Calculated properties

In the lab, Fe0.92O (alloy, Fm-3m) shows an electronic permittivity of 10.8 (295 K, infrared reflectivity). Calculations on Fe₂₃O₂₅ in P1̄ with r2SCAN+U shifted to the HSE06 gap yield a refractive index at long wavelengths of 2.34, an electronic permittivity of 5.48, a refractive index at 589 nm of 2.36, a birefringence at long wavelengths of 0.152, a birefringence at 589 nm of 0.368 and an onset of direct absorption at 1 per μm of 1.63 eV.

Calculations on Co3(PO4)4 in P21/c with r2SCAN+U shifted to the HSE06 gap yield a refractive index at long wavelengths of 2.70, an electronic permittivity of 7.29, a refractive index at 589 nm of 2.37, a birefringence at long wavelengths of 0.324, a birefringence at 589 nm of 1.940 and an onset of direct absorption at 1 per μm of 0.90 eV.

With r2SCAN shifted to the HSE06 gap, we obtain for IrNaF₆ in R3̄ a refractive index at long wavelengths of 1.64, an electronic permittivity of 2.68, a refractive index at 589 nm of 1.18, a birefringence at long wavelengths of 0.027, a birefringence at 589 nm of 0.918 and an onset of direct absorption at 1 per μm of 1.99 eV.

Calculations on cation-ordered wurtzite WZn₃N₄ with r2SCAN shifted to the HSE06 gap yield a refractive index at long wavelengths of 2.47, an electronic permittivity of 6.11, a refractive index at 589 nm of 2.58, a birefringence at long wavelengths of 0.058, a birefringence at 589 nm of 0.071 and a Abbe number of 19.